First-principles data

Within HISS, the (100) surface of Ba2ThS6 [P42/nmc] (10.9 Å film) is found to have a calculated smallest direct gap of 2.906 eV. Experiment gives bulk Ba2ThS6 (P42/nmc) a band gap of 2.46 eV (optical measurement). the monoclinic Cd₄ZnSeTe₄ (010) surface [Cm, no. 8] (8.9 Å film) was studied in r2SCAN meta-GGA, where its calculated smallest direct gap equals 1.892 eV. Within HSE06 hybrid DFT, the pseudobrookite Sc₂TiO₅ (001) surface (20.0 Å film) is found to have a calculated smallest direct gap of 5.068 eV. Within vdW-DF-C09, the (001) surface of PbAl2TiO6 [C2/c] (8.3 Å film) is found to have a calculated smallest direct gap of 2.227 eV. the monoclinic Ca₂HfPbO₆ (010) surface [P2₁/c, no. 14] (11.6 Å film) was studied in HISS, where its calculated smallest direct gap equals 4.116 eV. Within HSE06 hybrid DFT, orthorhombic FrGaP [Immm, no. 71] (remark: doubtful) is found to have a calculated smallest direct gap of 1.195 eV. Within HSE06 hybrid DFT, the tetragonal Cd₄SnSe₅ (100) surface [I4/mmm, no. 139] (8.1 Å film) is found to have a calculated smallest direct gap of 1.826 eV. Within HSE06 hybrid DFT, the tetragonal CaB₂C₂ (100) surface [I4/mcm, no. 140] (8.0 Å film) is found to have a calculated smallest direct gap of 2.568 eV. the cubic Rb₂AgRhCl₆ (110) surface [Fm3̄m, no. 225] (7.0 Å film) was studied in HSE12s, where its calculated smallest direct gap equals 2.794 eV. the orthorhombic InGa₂N₂As (100) surface [Imm2, no. 44] (6.9 Å film) was studied in HSE06 hybrid DFT (remark: doubtful), where its calculated smallest direct gap equals 0.298 eV. Within HSE06 hybrid DFT, the (010) surface of Mg3SSe2 [Cc] (6.2 Å film) is found to have a calculated smallest direct gap of 3.795 eV. Within HSE06 hybrid DFT, the rhombohedral Pb₄SnSe₄Te (112̄0) surface [R3̄m, no. 166] (6.5 Å film) is found to have a calculated smallest direct gap of 0.254 eV. Experiment gives bulk Pb4SnSe4Te (alloy, Fm-3m) a band gap of 0.14 eV (300 K, handbook value).